Simulation summary

ordered K0.5Na0.5CdSb (11-20) in P-3m1, film 9.6 angstroms in thickness by PBEsol -> conduction band minimum below the vacuum level 3.09 eV
Ti2Te3 (010) in C2/m, film 3.7 angstroms in thickness by r2SCAN -> conduction band minimum below the vacuum level 4.63 eV
ZnTe (11-20) in P6422, film 7.1 angstroms in thickness by r2SCAN -> conduction band minimum below the vacuum level 4.05 eV; vs lab value: ZnTe (F-43m): electron affinity = 3.53 eV
K2TlBr3 in Immm, (010) surface, 9.8 Å film by TASK -> conduction band minimum below the vacuum level 0.49 eV
SrZrPdTe3 (010) in P21/m, film 4.1 angstroms in thickness by LDA -> conduction band minimum below the vacuum level 4.32 eV
ordered In0.2Al0.8As0.6Sb0.4 (100) in C2, film 18.8 angstroms in thickness by HSEsol -> conduction band minimum below the vacuum level 4.22 eV
rhombohedral KO3I in R3m, (11-20) surface, 6.2 Å film by HSE06@PBE -> conduction band minimum below the vacuum level 2.36 eV
α-cristobalite GeO2 (100), film 7.5 angstroms in thickness by r2SCAN -> conduction band minimum below the vacuum level 4.39 eV
LaScO3 in P-6m2, (11-20) surface, 14.8 Å film by r2SCAN -> conduction band minimum below the vacuum level 3.90 eV
CuZrF6 in C2/m, (001) surface, 12.4 Å film by r2SCAN -> conduction band minimum below the vacuum level 7.18 eV
Rb2LiCoCl6 (11-20) in P-3m1, film 10.3 angstroms in thickness by vdW-DF3-opt2 -> conduction band minimum below the vacuum level 5.14 eV
Al3PAs2 (110) in Cmc21, film 11.9 angstroms in thickness by HSE06 -> conduction band minimum below the vacuum level 3.59 eV
Ag2SiSe3 in Cmc21, (100) surface, 6.0 Å film by PBEsol -> conduction band minimum below the vacuum level 3.94 eV
NaTaOCl4 in C2/m, sheet, 1 layer by HSE06+D3 -> conduction band minimum below the vacuum level 4.65 eV
ordered Sn0.25Ge0.75 (100) in P2/m, slab thickness 13.6 Å, H-passivated by HSE06 (remark: doubtful: this k-mesh is coarse for a metal) -> conduction band minimum below the vacuum level 4.10 eV
ordered Mg0.5Cd0.25Zn0.25S (010) in Cm, film 9.9 angstroms in thickness by LDA -> conduction band minimum below the vacuum level 4.06 eV
LaO2 (100) in Immm, film 11.1 angstroms in thickness by BLYP -> conduction band minimum below the vacuum level 1.39 eV
MoTe2 in P-6m2, two-dimensional structure, N = 4 layers by EV93 -> conduction band minimum below the vacuum level 3.37 eV; vs lab value: MoTe2 (P63/mmc): electron affinity = 4.14 eV (film, 5.6 nm, UPS valence edge combined with the Tauc gap)
Ga2AlSb3 in P63mc, (10-10) surface, 11.2 Å film by TM -> conduction band minimum below the vacuum level 4.04 eV
CdAt2 in R-3m, two-dimensional structure, N = 2 layers by r2SCAN+D3(BJ) -> conduction band minimum below the vacuum level 3.83 eV
orthorhombic LaYO3 (100), film 12.1 angstroms in thickness by HSE06 -> conduction band minimum below the vacuum level 1.68 eV
Ge in P43212, (100) surface, 5.9 Å film, hydrogen-capped by rMS-RPBEl -> conduction band minimum below the vacuum level 3.59 eV
VOF2 in Imm2, sheet, 2 layers by rev-vdW-DF2 -> conduction band minimum below the vacuum level 6.18 eV
NaBeP in P4/nmm, (101) surface, 13.0 Å film by PBEsol -> conduction band minimum below the vacuum level 3.75 eV